PBEsol+D3(BJ) predicts that MgSe (magnesium selenide) (P4₂/mnm) (strained +3.38% in shear between [001] and [110]) has a calculated smallest valence-to-conduction band gap at the same k-point of 2.496 eV. Measurements on unstrained MgSe (zinc blende, F-43m) find a band gap of 4.05 eV (300 K).

BLYP predicts that Ga₂Se₂Te (I4₁md) (biaxially strained by +1.5% in the (100) plane) has a calculated smallest valence-to-conduction band gap at the same k-point of 1.134 eV.

DFT-HSE06 predicts that Mg₃BeS₂Se₂ (R3m) has a calculated smallest valence-to-conduction band gap at the same k-point of 3.789 eV.

vdW-DF3-opt1 predicts that HfZrSnS6 (Cm) (+1% biaxial strain in the (001) plane) has a calculated smallest valence-to-conduction band gap at the same k-point of 1.006 eV.

PBEsol+D3(BJ) gives RbLiGeF6 (P312) (on the lattice of CsLiGeF6) a calculated smallest valence-to-conduction band gap at the same k-point of 5.800 eV.

DFT-HSE06 gives HgAu₂SiS₂Se₂ (C2) a calculated smallest valence-to-conduction band gap at the same k-point of 2.869 eV.

SOGGA11-X gives AlGaS₃ (Cc) (under uniaxial strain of +0.5% in the [001] direction) a calculated smallest valence-to-conduction band gap at the same k-point of 5.272 eV.

DFT-HSE06 predicts that RhAgCaH₆ (F4̄3m) (uniaxial [001] strain of +1.5%, laterally clamped) has a calculated smallest valence-to-conduction band gap at the same k-point of 4.638 eV.

DSH gives AlInS₃ (R3c) (under uniaxial strain of -4.5% in the [0001] direction) a calculated smallest valence-to-conduction band gap at the same k-point of 3.033 eV.

DFT-PBEsol predicts that GaAl3Sb4 (Cm) has a calculated smallest valence-to-conduction band gap at the same k-point of 0.402 eV.

GW (G0W0 from r2SCAN) gives MgCaSrTe₃ (C2/c) a calculated smallest valence-to-conduction band gap at the same k-point of 3.132 eV.

DFT-HSE06 predicts that WLaBaNaO₆ (F4̄3m) has a calculated smallest valence-to-conduction band gap at the same k-point of 3.955 eV.

DFT-HSE06 predicts that BaPdS2O6 (C2/c) (on the lattice of BaPdSe2O6) has a calculated smallest valence-to-conduction band gap at the same k-point of 3.171 eV.

DFT-r2SCAN predicts that ordered Cd₀.₄Hg₀.₄Zn₀.₂S (R3m) (biaxially strained by +0.75% in the (0001) plane) has a calculated smallest valence-to-conduction band gap at the same k-point of 0.588 eV.

DFT-HSE06 gives ordered Cs₀.₅K₀.₅Se₀.₅S₀.₅ (P3m1) a calculated smallest valence-to-conduction band gap at the same k-point of 2.369 eV.

DFT-HSE06 predicts that Ba₃B₂Hf₃O₁₂ (P6̄2m) has a calculated smallest valence-to-conduction band gap at the same k-point of 5.457 eV.

PBEsol+D3 predicts that CsO₃Cl (P2₁/m) has a calculated smallest valence-to-conduction band gap at the same k-point of 5.702 eV.

CAM-B3LYP predicts that Al₂SrP₂ (R3̄m) (at the lattice parameters of SrIn₂P₂) has a calculated smallest valence-to-conduction band gap at the same k-point of 3.478 eV.

DD-r2SCANH predicts that cubic antiperovskite Mg₃NSb (under an applied pressure of 10 GPa) has a calculated smallest valence-to-conduction band gap at the same k-point of 1.609 eV. In experiments on Mg3NSb (Pm-3m), the smallest direct gap is 1.3 eV (film, 295 K, optical absorption onset).

DFT-HSE06 gives CaMgO₂ (Pmmn) a calculated smallest valence-to-conduction band gap at the same k-point of 5.911 eV.

B3PW91 predicts that Ta2O5 (Cmmm) (at 3 GPa) has a calculated smallest valence-to-conduction band gap at the same k-point of 4.485 eV. Experiment gives Ta2O5 (Amm2) at ambient pressure a band gap of 4.0 eV (powder, diffuse reflectance).

DFT-HSE06 gives Y2AlInO6 (Cm) (-3% biaxial strain in the (100) plane, other dimensions held) a calculated smallest valence-to-conduction band gap at the same k-point of 4.783 eV, a strain energy of 30.75 meV/atom and a direction-averaged in-plane stress σip (positive for tension) of -13.81 GPa.

DD-r2SCANH gives TlY₂RbS₄ (P6̄m2) (at the lattice parameters of RbY₂TlSe₄) a calculated smallest valence-to-conduction band gap at the same k-point of 4.000 eV.

SCAN+rVV10 predicts that Ag₂MgSiS₄ (I4̄2m) (under an applied pressure of 1 GPa) has a calculated smallest valence-to-conduction band gap at the same k-point of 2.064 eV.